DFT results

Task: estimate the WC result for C14 NbFe2.
Answer: density of states within about 0.4 eV of the Fermi level 1.395 states/eV per atom, spin polarisation near the Fermi level -4.97 % and largest spin moment on one atom 1.292 μB

Q: What does PBEsol give for cubic barium tin oxide in Pm-3m?
A: The theoretical smallest direct gap is 0.761 eV.
As measured, it has a smallest direct gap of 3.5 eV (cubic perovskite, approximate).

Q: What does HSE06@PBE give for BaZnAsF in P4/nmm?
A: The theoretical smallest direct gap is 0.954 eV.

Q: What does LDA give for 1T-platinum diselenide in P-3m1 ((0001) plane strained biaxially by -1%)?
A: The volume is 19.1 Å³/atom.
In the lab, unstrained PtSe2 (P-3m1) shows a volume of 20.18 Å³/atom (diffraction).

Q: What does PBE+D3 give for silicon diselenide (SiSe2) in Ibam?
A: The theoretical smallest direct gap is 1.940 eV.

Q: What does PBE give for GaAl2 in I4/mmm (uniaxial strain ∥ [100]: +1.6%) (remark: doubtful: the k-mesh, or the interpolation on it, may be too coarse)?
A: The density of states within about 0.2 eV of the Fermi level is 0.358 states/eV per atom and the mean Fermi velocity is 13.13 10⁵ m/s.

Task: estimate the PBE result for TaSi2C3 in P3m1.
Answer: density of states within about 0.2 eV of the Fermi level 0.383 states/eV per atom

Q: What does AM05 give for Li2RhScO4 in P-3m1?
A: The formation energy is -1.98 eV/atom.

Q: What does PET-OMat-S (machine-learned potential) give for RuFe3C4 in R3?
A: The volume is 8.9 Å³/atom.

Q: What does PBE give for PbSn4S5 in I4/mmm?
A: The volume is 25.7 Å³/atom.

Task: estimate the PBEsol result for RuPdNi2Si4 in Pm (uniaxial strain ∥ [010]: +1.5%).
Answer: density of states within about 0.2 eV of the Fermi level 0.273 states/eV per atom, energy relative to the unstrained cell 1.207 meV/atom and uniaxial stress, positive in tension 1.689 GPa

Task: estimate the MACE-MPA-0 (machine-learned potential) result for SiSSe in I2_12_12_1.
Answer: volume 25.4 Å³/atom

Q: What does PBEsol give for M'-type yttrium tantalate ((001) plane strained biaxially by -2.25%)?
A: The longest distance from Ta to its first shell of neighbours is 2.224 Å and the strain normal to the (001) plane is 1.582 %.

Task: estimate the PBEsol result for NbTi3Si2Ge2 in Pmmm (at 5 GPa).
Answer: density of states within about 0.2 eV of the Fermi level 0.593 states/eV per atom

Q: What does MEAM (force field) give for PdNi6 in R-3 (strained +0.75% in shear between [1-100] and [0001])?
A: The energy relative to the unstrained cell is 0.140 meV/atom and the shear stress is 0.517 GPa.

Task: estimate the HSE06 result for rutile SnO2 in P42/mnm (+1.5% biaxial strain in the (110) plane).
Answer: theoretical smallest direct gap 2.119 eV
Experiment gives unstrained SnO2 (rutile, P42/mnm) a band gap of 3.7 eV.